Simulation summary

When GaAl7N4Sb4 (space group No. 160) is calculated with DFT-HSE06, the atomic volume is 17.5 Å^3/atom.

We ran SOGGA on Ni4In5Sn3 (space group P-43m) and found that its ΔEf is -0.24 eV per atom.

When BaCaMo4O8 (space group No. 38) is calculated with optB86b-vdW+U, the calculated band-gap energy is 0.00 eV.

When Sc3Al4Ge2 (space group P-62m) (on the lattice of Y3Al4Ge2) is calculated with DFT-r2SCAN, the intrinsic resistivity at 300 K is 115.9 μΩ cm.

When β-Ge3N4 (space group P63/m) is calculated with DFT-r2SCAN (remark: doubtful: two programs disagree under PBEsol), the average lattice thermal conductivity at 300 K is 58.75 W/m·K, the κ_lat ⊥ c at 300 K is 37.70 W/m·K, the c-axis lattice thermal conductivity at 300 K is 100.9 W/m·K and the isotropic average of the lattice thermal conductivity tensor at 300 K in the absence of isotopic disorder is 68.34 W/m·K.

We ran PBEsol+SOC on TlCoF6 (space group No. 148) and found that its density of states within about 0.2 eV of the Fermi energy is 0.714 states/eV per atom, its highest spin moment of any atom is 3.062 Bohr magnetons and its maximum magnitude of the site-projected orbital moment is 0.230 Bohr magnetons.

We ran DFT-r2SCAN on Cd2Zn5S7 (space group No. 160) and found that its calculated band-gap energy is 1.96 eV.

When CrFePd8Au2 (space group No. 69) is calculated with DFT-HSE06 (remark: not the ground state), the density of states within about 0.4 eV of the Fermi energy is 0.485 states/eV per atom, the spin polarization near EF is -10.12 %, the highest spin moment of any atom is 3.725 Bohr magnetons and the ΔE_mix vs. Pmmm FePd4Au and Pmmm CrPd4Au is 0.037 meV atom⁻¹.

We ran DFT-HSE06 on SrCaO4 (space group No. 13) and found that its calculated band-gap energy is 5.19 eV.

We ran optB88-vdW on SnAs2Te4 (space group R-3m) and found that its ΔEf is -0.08 eV per atom.

We ran CAM-B3LYP on BaCaF2 (space group R-3m) (+1.6% uniaxial strain along [11-20], other dimensions held) and found that its elastic strain energy is 0.502 meV atom⁻¹ and its uniaxial stress (+ tensile, − compressive) is 1.059 GPa.

We ran DFT-r2SCAN on ZrN (space group No. 194) and found that its elastic Debye temperature θD is 662.5 K. Experiment gives ZrN (Fm-3m) a Debye temperature of 515 K (calorimetric, heat capacity).